First-principles data

HSEsol gives ZrNbRe2 (P4/mmm) an atomic volume of 17 Å³ per atom.
r2SCAN predicts that Li2O (Pnma) (+1% uniaxial strain along [010]) has a theoretical minimum direct band gap of 6.481 eV.
HSE06 predicts that HfGeO4 (hafnium germanate) (Cmmm) (at 5 gigapascals) has a theoretical band gap E_g of 3.5 eV.
MACE-MPA-0 (machine-learned potential) predicts that CaTi2N3 (Immm) (remark: without LO-TO splitting) has an ω_max(Γ) of 621 cm-1.
vdW-DF-cx gives YScAg4 (C2/m) a formation energy per atom of -0.3 eV per atom.
HISS predicts that CaNi3ZnAl (P2/m) (-1.5% strain along [100], no Poisson relaxation) has a near-Fermi-level density of states (DOS, window half-width ≈ 0.2 eV) of 0.357 states/eV per atom, a strain energy of 1.719 meV atom⁻¹ and an axial stress under uniaxial loading (tensile positive) of -2.591 GPa.
HSE06 gives InAsO4 (I-4) a theoretical minimum direct band gap of 5.072 eV.
r2SCAN gives In4Bi (P-3m1) (uniaxial [1-100] strain of +0.8%) a theoretical band gap E_g of 0.0 eV.
LDA gives Cd2HgS3 (Imm2) an atomic volume of 25 Å³ per atom.
r2SCAN predicts that Hg2Zn3Se4Te (R3m) has a formation energy per atom of -0.5 eV per atom.
PBEsol+DMFT predicts that γ′-TiCo3 (-2.4% (110) biaxial strain) has a theoretical band gap E_g of 0.0 eV.
MACE-MPA-0 (machine-learned potential) gives V2RhPt (P4/mmm) an atomic volume of 14 Å³ per atom.
r²SCAN+SOC predicts that Ir3In2Al (P4/mmm) (+1.2% (001) biaxial strain) has a theoretical band gap E_g of 0.0 eV.
vdW-DF2 predicts that CaMg2WO6 (R3) has a maximum zone-centre phonon frequency ω_max of the modelled cell of 737.0 cm-1.
GFN1-xTB (tight binding) predicts that beta-silicon nitride (+2% strain along [0001], no Poisson relaxation) has a theoretical minimum direct band gap of 5.285 eV. In experiments on unstrained Si3N4 (cubic spinel, Fd-3m), the band gap is 4.8 eV (powder, soft X-ray absorption and emission spectroscopy).
PBEsol predicts that Mg2SnGe2O8 (C2/m) has a polycrystalline transverse sound velocity of 3.089 km/s and an elastic Debye temperature θ_D of 464.9 K.